First-principles data

* copper gallium oxide (space group P3m1, No. 156): WC net magnetic moment 0.0 μB/atom
* Co2NiB (space group Pnma, No. 62), +0.75% biaxial strain in the (001) plane: optB88-vdW net magnetic moment 0.6 μB/atom
* AlCo2O4 spinel: DFT (LDA) net magnetic moment 1.0 μB/atom
* Co6GeSi5 (space group Pmm2, No. 25): LAK net magnetic moment 0.3 μB/atom
* NiPt (space group P3m1), -0.8% biaxial strain in the (11-20) plane: DFT-PBE net magnetic moment 0.5 μB/atom; vs experiment: unstrained NiPt (disordered, Fm-3m): saturation moment per atom 0.25 μB (disordered, vibrating sample magnetometer)
* NiCoMn2 (space group Pmmm, No. 47), +1% biaxial strain in the (001) plane: AM05 net magnetic moment 0.0 μB/atom
* manganese selenate (space group Cmcm, No. 63), spins alternating (001) planes: RPBE+U net magnetic moment 0.0 μB/atom
* SnVS2Se2 (space group P3m1, No. 156), +1.6% biaxial strain in the (0001) plane, other dimensions held: DFT (LDA) net magnetic moment 0.2 μB/atom
* Pt2Co3Re3 (space group Amm2, No. 38): WC net magnetic moment 0.5 μB/atom
* VMoS2Se2 (space group P3m1, No. 156), +1.5% biaxial strain in the (0001) plane: PBE+D3(BJ) net magnetic moment 0.1 μB/atom
* Ni2PdCo (space group C2/m, No. 12): DFT-r2SCAN net magnetic moment 0.9 μB/atom
* CdI2-type FeBr2 (space group P-3m1), +2% uniaxial strain along [11-20], other dimensions held: rev-vdW-DF2 net magnetic moment 1.3 μB/atom; vs experiment: unstrained FeBr2 (P-3m1): saturation moment per atom 1.416 μB (in a saturating field, 4.2 K, magnetization above the metamagnetic transition at 3.15 T)